Simulation summary

Compound & Symmetry & Case & Functional & Remark & Result & experiment \\
\hline
BiFePbSrO$_{6}$ & F$\bar{4}$3m & - & GGA-PBEsol & not the ground state & net magnetic moment μ 0.3 μB per atom & - \\
SnBaKRbI$_{6}$ & R3 & - & AM05 & - & E$_{form}$ -1.3 eV atom⁻¹ & - \\
GaSc$_{4}$N$_{5}$ & R$\bar{3}$m & - & r²SCAN & without LO-TO splitting & ω$_{max}$(Γ) 683 cm-1 & - \\
AlRu$_{2}$Sc$_{2}$ & Immm & (001)-plane biaxial strain: +1.6% & LDA & - & DOS within ~0.2 eV of E$_{F}$ 0.646 states/eV per atom & - \\
CdNS3 & R-3 & - & rVV10 & - & DOS within ~0.4 eV of E$_{F}$ 0.183 states/eV per atom; arithmetic mean of the Voigt and Reuss shear moduli 15.51 GPa; Young's modulus E in the Hill approximation 41.33 GPa; elastic constant C$_{11}$ 94.77 GPa; elastic constant C$_{12}$ 38.88 GPa; elastic constant C$_{13}$ 23.63 GPa & - \\
GaAl$_{2}$Mo$_{3}$Sb$_{3}$ & Fmm2 & - & vdW-DF & - & mean atomic volume 18 Å³/atom & - \\
Au2AgZn & Cmmm & - & r²SCAN & - & mean atomic volume 17 Å³/atom & - \\
Zn$_{3}$AgY$_{3}$Si$_{2}$ & P$\bar{6}$2m & - & r²SCAN & - & ρ$_{calc}$ 5.965 g/cc; avg. NN distance r$_{NN}$ 2.740 Å; a-axis lattice constant 6.848 Å; unit cell dimension c 4.297 Å; mean Ag-site bond distance (CN = 9) 2.791 Å & - \\
B4NP2As & R3m & - & r²SCAN0 & - & computed E$_{g}$ (direct) 1.679 eV & - \\
Ag$_{3}$RbSe$_{2}$ & P$\bar{3}$m1 & - & PET-MAD-S 1.6 (machine-learned potential) & without LO-TO splitting & ω$_{max}$(Γ) 252 cm-1 & - \\
NbY$_{6}$Se$_{12}$ & R$\bar{3}$ & - & GGA-PBEsol & without LO-TO splitting & ω$_{max}$(Γ) 236 cm-1 & - \\
CsCl-type RuAl & - & - & vdW-DF3-opt2 & - & mean atomic volume 13 Å³/atom & volume = 13.39 Å³/atom (diffraction) \\
SnFe$_{2}$Ge & Immm & - & HSE & doubtful: it relaxed to a cell whose proportions differ from the given one's by over 8% & computed energy gap 0.0 eV & - \\
ZrScP$_{2}$ & C2/m & - & r²SCAN+D3(BJ)+SOC & - & DOS within ~0.4 eV of E$_{F}$ 0.357 states/eV per atom & - \\
VCu$_{2}$NaSe$_{4}$ & P$\bar{4}$2m & - & HSE & - & E$_{form}$ -0.7 eV atom⁻¹ & - \\
Zr3Mo & Immm & - & HSE & - & mean atomic volume 21 Å³/atom & - \\